Computed values

Formula  Symmetry  Case  Theory  Resistivity ρ at 300 K [μΩ·cm]  experiment
Nb₂B  No. 164  in the Nb₂C lattice  DFT (PBEsol)  21  -
AlB2-type YB₂  -  -  r2SCAN meta-GGA  15  resistivity 39 μΩ cm (298 K)
TaVMoP₃  No. 174  -  DFT (PBEsol)  20  -
CsCl-type ScAg  -  +2% uniaxial deformation along [001]  DFT (PBEsol)  22  -
AlB2-type ScB₂  -  (10-10) plane strained biaxially by +0.8%  DFT (PBEsol)  8  unstrained ScB2 (P6/mmm): resistivity 55 μΩ cm
B2 ScMg  -  -  r2SCAN meta-GGA  22  -
β-LiAl  -  +3% [111] uniaxial strain, lateral dimensions fixed  r2SCAN meta-GGA  33  unstrained LiAl (Fd-3m): resistivity 21 μΩ cm (295 K)
L12 ZrAl₃  No. 221  -  r2SCAN meta-GGA  10  ZrAl3 (I4/mmm): resistivity 17 μΩ cm (293 K)
Pt  No. 225  -  r2SCAN meta-GGA  10  resistivity 10.6 μΩ cm (bulk)
WC-type MoP  -  +1.5% uniaxial deformation along [1-100]  r2SCAN meta-GGA  12  -
B2 PdCa  -  -  DFT (PBEsol)  8  -
B1 HfC  -  -  DFT (PBEsol)  13  resistivity 37 μΩ cm (cubic (A1))
fcc Cu  -  +3% [111] uniaxial strain, lateral dimensions fixed  r2SCAN meta-GGA  2  unstrained Cu (Fm-3m): resistivity 1.72 μΩ cm (bulk)
AlB2-type MgB2  P6/mmm  -  r2SCAN meta-GGA  7  resistivity 9.6 μΩ cm (polycrystal, 300 K)
AlTi  No. 194  -  r2SCAN meta-GGA  35  AlTi (phase not stated): resistivity 48.5 μΩ cm (fused sample)
W  Im-3m  -  DFT (PBEsol)  5  resistivity 5.5 μΩ cm (bulk value)